DFT results

| Compound | Symmetry | Case | Functional | Cell volume per atom [Å^3/atom] | lab value |
|---|---|---|---|---|---|
| HgZn7S6Te2 | P3m1 | - | DFT-PBEsol | 22.1 | - |
| WSeTe | P6₃mc, No. 186 | - | vdW-DF-cx | 22.7 | - |
| Si₆C₅Ge | P3m1, No. 156 | at 3 GPa | GFN1-xTB (tight binding) | 13.0 | - |
| RuIrO₄ | Cmmm, No. 65 | - | DFT-PBEsol | 10.4 | - |
| strontium hydride chloride (SrHCl) | P4/nmm, No. 129 | - | DFT (LDA) | 18.2 | volume = 19.55 Å³/atom (diffraction) |
| ordered Mg₀.₂₅Cd₀.₂₅Zn₀.₅O | P3m1, No. 156 | P3m1 order with 30% unlike pairs | MACE-MPA-0 (machine-learned potential) | 13.4 | - |
| CaSrO4 | I422 | +3% uniaxial strain along [001] | DFT-r2SCAN | 12.9 | - |
| Ge₂SiC | P3m1, No. 156 | +3% biaxial strain in the (0001) plane | DFT (LDA) | 16.8 | - |